Computed values

crystal & symmetry & system & method & remark & result & measured \\
\hline
Sr$_{2}$Hg$_{4}$CdSn & #166 & - & PBE & without LO-TO splitting & maximum zone-center phonon frequency (no LO-TO splitting) 109 cm⁻¹ & - \\
In$_{6}$Se$_{5}$S & - & 2D form, +2% uniaxial strain along the shortest lattice vector & HSE06 & - & theoretical E$_{g}$ 2.20 eV & - \\
silver indium sulfide (AgInS$_{2}$) & #156 & - & PET-OMat-S (machine-learned potential) & - & formation energy per atom -0.36 eV/atom & - \\
cubic cobalt diselenide & - & uniaxial ε_[111] = +2%, ε$_{⊥}$ = 0 & PBEsol & - & mean nearest-neighbour (NN) spacing 2.380 Å; minimum distance from Se to its nearest neighbors 2.374 Å; maximum first-shell bond length around selenium 2.599 Å & - \\
CsLiClI & R3m & - & LDA & - & volume 30.6 Å³/atom & - \\
KGeI3 & Pm-3m & - & r²SCAN & - & volume 40.5 Å³/atom & - \\
Li$_{2}$Pd$_{4}$BiAsO$_{8}$ & #99 & - & PBE & - & unit-cell parameter a 6.922 Å; unit cell dimension c 4.425 Å; mass per unit volume 6.669 g cm⁻³; mean nearest-neighbour (NN) spacing 2.000 Å & - \\
VMoS$_{2}$Te$_{2}$ & #187 & - & PBE+D3(BJ) & - & formation energy per atom -0.60 eV/atom & - \\
SnSSe & C2/m & +1% uniaxial strain along [010], other dimensions held & r²SCAN+rVV10 & doubtful: it includes the strain energy of another functional's geometry & strain energy 0.851 meV atom⁻¹ & - \\
Ba$_{2}$TiRuO$_{6}$ & #225 & - & optB86b-vdW & - & volume 12.9 Å³/atom & - \\
CaZn$_{2}$Cu$_{3}$ & #65 & +1.5% [100] uniaxial strain & r²SCAN & - & strain energy 0.850 meV atom⁻¹; σ (uniaxial, tension positive) 1.151 GPa & - \\
SiC$_{4}$ & #160 & constrained to the GeC$_{4}$ lattice & PBE & - & mean nearest-neighbour (NN) spacing 1.653 Å; mean distance d$_{avg}$ of the 4 nearest atoms from the Si site 1.842 Å & - \\
diplatinum silicide (Pt$_{2}$Si) & #225 & - & PBE & - & volume 15.8 Å³/atom & Pt2Si (I4/mmm): volume = 15.49 Å³/atom (diffraction) \\
Ba$_{2}$SbTaS$_{6}$ & #148 & - & PET-OMat-S (machine-learned potential) & - & formation energy per atom -1.21 eV/atom & - \\
Cd2AsCl & P3m1 & at 1.5 GPa & PET-OMat-S (machine-learned potential) & - & lowest Γ-point phonon frequency excluding acoustic modes (imaginary reported as negative) 28.07 cm⁻¹ & - \\
Sc$_{5}$In$_{2}$N$_{7}$ & #139 & - & PBEsol & doubtful: the gap is so narrow that the bands may be crossed or inverted & theoretical E$_{g}$ 0.13 eV & - \\
Zn$_{2}$MnGe$_{2}$ & #44 & - & WC & - & total magnetic moment per atom 0.58 μ_B/atom & - \\
Pt$_{2}$AgNiSi$_{4}$ & #6 & - & MACE-MPA-0 (machine-learned potential) & - & Voigt–Reuss–Hill shear modulus 43.91 GPa; VRH-averaged elastic modulus E 119.0 GPa; Hill-averaged Poisson ratio 0.355; aggregate compressional wave velocity V$_{P}$ 4.585 km s⁻¹; transverse wave speed c$_{T}$ in a polycrystalline solid 2.171 km s⁻¹; Debye characteristic temperature from elastic data 295.5 K & - \\
hafnium disulfide (HfS$_{2}$) & #137 & - & HSE06@PBE & - & theoretical E$_{g}$^dir 1.717 eV & - \\
alpha-cristobalite SiO2 & P41212 & +2% uniaxial strain along [110], other dimensions held & PBE & doubtful: the reference from which the result counts may be unsound & strain energy 1.023 meV atom⁻¹; σ (uniaxial, tension positive) 1.084 GPa & - \\
Nd$_{2}$HgSiO$_{6}$ & #123 & - & PBEsol & - & formation energy per atom -2.18 eV/atom & - \\
InAl$_{5}$ & #10 & +1.2% [001] uniaxial strain & PBE & - & volume 18.5 Å³/atom & - \\
Sr$_{5}$V$_{2}$CrO$_{10}$ & #8 & - & PBE+U & - & unit-cell parameter a 7.818 Å; b lattice parameter 7.754 Å; unit cell dimension c 9.475 Å; ∠(a, c) of the conventional cell 114.2 degrees & - \\
ottemannite tin sesquisulfide & - & (010) biaxial strain, ε$_{∥}$ = +3%, ε$_{⊥}$ = 0 & rVV10 & without LO-TO splitting & maximum zone-center phonon frequency (no LO-TO splitting) 286 cm⁻¹ & - \\
InAlPAs & #25 & (001)-plane biaxial strain: -0.75% & HSE06@PBE & - & theoretical E$_{g}$ 1.72 eV & - \\
CdTi$_{2}$SiO$_{6}$ & #164 & - & PET-OMat-S (machine-learned potential) & - & lowest Γ-point phonon frequency excluding acoustic modes (imaginary reported as negative) -240.5 cm⁻¹ & - \\
AgIn & #164 & (0001)-plane biaxial strain: +3% & PBEsol & doubtful: the k-mesh, or the interpolation on it, may be too coarse & electronic density of states near the Fermi level (within about 0.2 eV) 0.351 states/eV per atom; mean magnitude of the group velocity on the Fermi surface 9.625 10⁵ m/s & - \\
PbTiTe$_{3}$ & #160 & - & rev-vdW-DF2 & - & electronic density of states near the Fermi level (within about 0.2 eV) 0.569 states/eV per atom & - \\
SrAl$_{2}$ZrO$_{6}$ & #155 & under 8 GPa pressure & MACE-MPA-0 (machine-learned potential) & - & volume 10.1 Å³/atom & - \\
niobium (Nb) & #229 & - & PBE & - & electronic density of states near the Fermi level (within about 0.2 eV) 1.547 states/eV per atom; mean magnitude of the group velocity on the Fermi surface 5.511 10⁵ m/s & - \\
Sr$_{2}$ZrTiO$_{6}$ & #38 & - & PBE & - & formation energy per atom -3.21 eV/atom & - \\
ε-indium monoselenide & - & (0001)-plane biaxial strain: +1% & PET-OMAD-S+D3(BJ) (machine-learned potential) & without LO-TO splitting & maximum zone-center phonon frequency (no LO-TO splitting) 225 cm⁻¹ & unstrained InSe (P-6m2): highest zone-centre phonon = 226 cm⁻¹ (Raman scattering) \\